{"compound": "In₂Al₃P₂As₃", "space_group": "R3m", "system": "(11-20) surface, 8.1 Å slab", "method": "PET-OMAD-S (machine-learned potential)", "γ_surf [J/m^2]": 0.7}
{"compound": "LiF", "space_group": "Fm-3m", "system": "(001) surface, 17.6 Å film", "method": "DFT-PBE", "remark": "doubtful: it includes the strain energy of another functional's geometry", "γ_surf [J/m^2]": 0.2, "experiment": "LiF (Fm-3m): surface energy 0.34 J/m² (single crystal)"}
{"compound": "NbMoSe₃Te", "space_group": "P3m1", "system": "neutral Mo interstitial, cell size N_atoms = 24", "method": "r2SCAN+rVV10", "remark": "doubtful: the average over energy may be far from the value at the Fermi level itself, and can even change the other way", "density of electronic states g(E) within roughly 0.4 eV on either side of the Fermi level [states/eV per atom]": 0.455}
{"compound": "Zr₂GeSiS₂", "space_group": "P-4m2", "method": "DFT-PBEsol", "computed occupied-unoccupied gap [eV]": 0.000}
{"compound": "2H-tungsten ditelluride", "space_group": "P6₃/mmc", "system": "ultrathin sheet, 3-layer-thick film", "method": "DFT (LDA)", "E_vac − E_CBM [eV]": 4.0}
{"compound": "InGaBi2", "space_group": "P42/nmc", "system": "(001) surface, 14.8 Å film", "method": "DFT-PBE", "γ_surf [J/m^2]": 0.2}
{"compound": "ordered Al₀.₅Ga₀.₅As", "space_group": "P-4m2", "method": "DFT (LDA)", "remark": "doubtful: it includes the strain energy of another functional's geometry", "E_form [eV atom⁻¹]": -0.4}
{"compound": "Sc₃Cd", "space_group": "P6₃/mmc", "system": "(0001) surface, 10.4 Å slab", "method": "WC", "remark": "doubtful: it includes the strain energy of another functional's geometry", "γ_surf [J/m^2]": 1.3}
{"compound": "PdNiBiSb", "space_group": "P3m1", "method": "PET-OMat-S (machine-learned potential)", "V/N [Å³/atom]": 20}
{"compound": "PNbS₄", "space_group": "I-4", "system": "(1 0 0) surface, 5.6 Å slab", "method": "DFT-PBE", "remark": "doubtful: the cells may differ in a second way, such as a distortion that only some of them made, so their differences needn't come from the stated change", "ionization potential [eV]": 6.1}
{"compound": "In3PAsSb", "space_group": "Cm", "system": "(010) surface, 8.9 Å film", "method": "DFT-r2SCAN", "E_vac − E_CBM [eV]": 3.8}
{"compound": "In₄AlGaPAs₅", "space_group": "Cm", "method": "SCAN", "remark": "doubtful: it includes the strain energy of another functional's geometry", "mixing energy relative to In₄Ga₂PAs₅ and In₄Al₂PAs₅ in the Cm structure [meV atom⁻¹]": 0.542}
{"compound": "2H-zinc selenide", "system": "(10-10) surface, 3.4 Å slab", "method": "HSE06@PBE", "ionization potential [eV]": 6.4, "experiment": "ZnSe (F-43m): ionisation energy 6.7 eV (approximate value)"}
{"compound": "PdSn₄", "space_group": "Ccce", "system": "(0 0 1) surface, 9.6 Å slab", "method": "DFT-r2SCAN", "remark": "doubtful: it includes the strain energy of another functional's geometry", "γ_surf [J/m^2]": 0.7}
{"compound": "PtNiGe₂", "space_group": "Pmc2₁", "system": "(0 1 0) surface, 17.9 Å slab", "method": "MACE-MPA-0 (machine-learned potential)", "γ_surf [J/m^2]": 1.3}
{"compound": "gallium arsenide", "space_group": "P3m1", "method": "DFT-PBEsol", "computed largest energy gap near the Fermi level [eV]": 0.391, "computed occupied-unoccupied gap [eV]": 0.391, "experiment": "GaAs (zincblende, F-43m): band gap 1.42 eV (300 K, spectroscopic ellipsometry)"}